[r2SCAN meta-GGA] SrSiO3 (Pm-3m), Zr substituting for Sr, 1 in 8 (remark: doubtful: the moment doesn't fit the electron count, so bands are partly filled on this k-mesh): total spin moment per cell = 1.514 μ_B, maximum local spin moment = 1.130 μ_B
[r2SCAN+rVV10] ZrCr6Ge6 (P6/mmm), neutral Ge vacancy (site 1 of 3), 39-atom cell: D(E) averaged from about 0.4 eV below to about 0.4 eV above EF = 0.718 states/eV per atom
[optB88-vdW] CrRuIrGa, (110) film, about 10 Å thick, with Mo for the outermost Cr: D(E) averaged from about 0.2 eV below to about 0.2 eV above EF = 0.640 states/eV per atom, spin polarisation in the vicinity of the Fermi level = 29.25 %, maximum local spin moment = 2.265 μ_B
[DFT (PBEsol)] BaCa₂Mg₉ (No. 12), Sn-for-Mg substitution (site 2 of 3), on 1 of 27 sublattice sites: D(E) averaged from about 0.4 eV below to about 0.4 eV above EF = 0.621 states/eV per atom
[r2SCAN meta-GGA] In₃Ga₃PSb₅ (No. 25), neutral In vacancy (next to 4 Sb), 24-atom supercell, referenced to the pure elements (remark: doubtful): energy of formation = 2.50 eV
[r2SCAN meta-GGA] CuMnZrS4 (Imma), neutral Mn-on-Zr antisite, 28-atom cell: D(E) averaged from about 0.4 eV below to about 0.4 eV above EF = 0.330 states/eV per atom, spin polarisation in the vicinity of the Fermi level = 91.84 %, total spin moment per cell = 19 μ_B, maximum local spin moment = 3.954 μ_B
[HSE06 hybrid DFT] beta-BiTaO₄, Li-for-Bi substitution (site 2 of 2), on 1 of 4 sublattice sites: energy of substitution = 1.65 eV
[PET-OMAD-S (machine-learned potential)] BaAuIn₂Ge (No. 107): formation energy per atom = -0.54 eV/atom
[DFT (PBEsol)] Zr₃TaN₂ (No. 63): D(E) averaged from about 0.4 eV below to about 0.4 eV above EF = 0.441 states/eV per atom
[HSE06 hybrid DFT] rock-salt CrN, As-for-Cr substitution, on 1 of 16 sublattice sites (remark: not the ground state): energy of substitution = 4.09 eV
[DFT (PBEsol)] KCdAs (100) surface (No. 129), 9.0 Å thick layer: calculated bandgap energy = 0.26 eV
[DFT (PBEsol)] Cu₂Pt₃Ag₄ (No. 44): calculated bandgap energy = 0.00 eV
[ωB97X] K2SnZrSe4 (P2/m) (remark: doubtful): calculated largest gap near EF = 4.721 eV, calculated energy separation between the highest filled and lowest empty states = 4.721 eV
[PBE0] Sr2InSbO6 (P21/c), neutral In vacancy, 40-atom cell: calculated largest gap near EF = 2.444 eV, calculated energy separation between the highest filled and lowest empty states = 0.864 eV, total spin moment per cell = 3 μ_B, maximum local spin moment = 0.578 μ_B; vs lab value: undoped Sr2InSbO6 (P21/c): band gap = 4.2 eV (powder, diffuse reflectance)
[rev-vdW-DF2] W₂TiMoSe₈ (No. 25), Bi-for-Se substitution (next to 1 Mo and 2 W), on 1 of 16 sublattice sites (remark: doubtful: it includes the strain energy of another functional's geometry): energy of substitution = 2.26 eV
[EAM (force field)] Ta₃W (No. 123): shear modulus (VRH average) = 82.46 GPa, VRH Young's modulus = 219.6 GPa, mixing energy relative to W and Ta in the Im-3m structure = -5.564 meV/atom, νH = 0.331, longitudinal acoustic velocity (polycrystalline average) = 4.336 km s⁻¹, vt (polycrystal) = 2.177 km s⁻¹
[DFT (PBEsol)] Mn₂As (110) surface (No. 216), 5.8 Å thick layer (remark: doubtful): surface energy γ = 1.88 J/m²
[HSE06 hybrid DFT] Ti₂N (No. 164), O-for-N substitution, on 1 of 9 sublattice sites: energy of substitution = -1.64 eV
[DFT (PBEsol)] LiC6 (P6/mmm), (10-10) surface, 7.5 Å film: D(E) averaged from about 0.2 eV below to about 0.2 eV above EF = 0.307 states/eV per atom
[r2SCAN+rVV10] MoInO₄ (No. 65): direction-averaged hole mass mh (harmonic mean) = 1.432 mₑ, maximum local spin moment = 0.622 μ_B
[DFT (PBEsol)] Cs₄Fe₂O₅ (No. 15), Mg-for-Fe substitution, on 1 of 8 sublattice sites (remark: not the ground state): total spin moment per cell = 34 μ_B, maximum local spin moment = 3.542 μ_B
[AM05] V₆Ge₂P (No. 157): D(E) averaged from about 0.4 eV below to about 0.4 eV above EF = 0.889 states/eV per atom
[r2SCAN+SOC] Pt₂CuAl (100) surface (No. 139), 9.9 Å thick layer: E_vac − EF = 4.93 eV
[DFT-LDA] Cd₂InAl₃O₈ (No. 8), Au-for-Cd substitution (site 2 of 2), on 1 of 4 sublattice sites: calculated energy separation between the highest filled and lowest empty states = 0.230 eV